Computed values

When Zr3Hf5Sc (P63/mcm) is calculated with r2SCAN, the average interband dielectric loss factor ε″ over the 800–2500 nm band is 44.
We ran r2SCAN on Sn4Fe2La3 (C2/m) and found that its modulus of elasticity in shear is 31.2 GPa, its Young's modulus is 80.6 GPa, its Poisson's ratio σ is 0.29, its D_calc is 6.98 g/cm3, its modulus of hydrostatic compression is 62.4 GPa and its universal anisotropic index is 1.6.
We ran r2SCAN on Pt5VGe (P4/mmm) and found that its Ge 4p orbital occupancy per atom is 2.9 and its occupied Ge 4p band centre relative to EF is -5.00 eV.
When cubic thulium dihydride is calculated with r2SCAN, the average volume per atom is 10.8 A^3/atom. When it is measured, the volume is 10.99 Å³/atom (diffraction).
When InNi2Er2 (P4/mbm) is calculated with r2SCAN, the interband part of Im ε(ω) at a photon energy of 3 eV is 12 and the interband part of Im ε(ω) at a photon energy of 5 eV is 6.7.
We ran r2SCAN+U on CaV(BO3)2 (P-1) and found that its average volume per atom is 10.3 A^3/atom.
When FeNiMgLaO6 (Pc) is calculated with r2SCAN+U, the average QTAIM charge of La is 2.17 e, the average QTAIM charge of Mg is 1.77 e, the average QTAIM charge of Ni is 1.39 e, the average QTAIM charge of Fe is 1.96 e and the average QTAIM charge of O is -1.22 e.
When Sn3MgCl8 (C222) is calculated with r2SCAN+rVV10, the E above hull is 89 meV atom⁻¹, the E_coh is 3.27 eV atom⁻¹, the D_calc is 3.08 g/cm3 and the energy of formation including the spin-orbit interaction is -1.374 eV atom⁻¹.
When CuPd2Cr (P4/mmm) is calculated with r2SCAN, the incompressibility is 159 GPa.
We ran r2SCAN on Ir2LaO6 (P-31m) and found that its in-plane (ab) electron effective mass is 3.6 m_0.
When ZnAgCaCl5 (C2/c) is calculated with r2SCAN+rVV10 shifted to the HSE06 gap, the long-wavelength refractive index is 1.74, the high-frequency dielectric constant is 3.03, the n at 589 nm is 1.77, the optical birefringence (λ → ∞) is 0.048, the birefringence Δn at 589 nm is 0.051 and the Abbe number is 42.
We ran r2SCAN on AuCu4Pd (F-43m) and found that its average QTAIM charge of Pd is -0.15 e, its average QTAIM charge of Cu is 0.12 e and its average QTAIM charge of Au is -0.33 e.
We ran r2SCAN on Na2CsSbO4 (I-42m) and found that its electron DOS effective mass is 0.46 m_0, its effective DOS Nc (T = 300 K) is 7.9e+18 cm^-3, its gap to the next-higher conduction band is 3.62 eV, its hole mass is 2.1 m_0, its hole DOS effective mass is 11 m_0 and its Nv at 300 K is 9.1e+20 cm^-3.
We ran r2SCAN+rVV10 on InCeNa2Se4 (P2/m) and found that its formation enthalpy is -1.44 eV atom⁻¹.
We ran r2SCAN on Ga2Cu2YLa (P-3m1) and found that its mean Bader atomic volume of lanthanum is 24.0 Å^3, its mean Bader atomic volume of yttrium is 15.1 Å^3, its mean Bader atomic volume of copper is 19.7 Å^3 and its mean Bader atomic volume of gallium is 22.8 Å^3.
When C4H16I4N2O2Sn (P21/c) is calculated with r2SCAN+rVV10, the formation enthalpy is -0.44 eV atom⁻¹.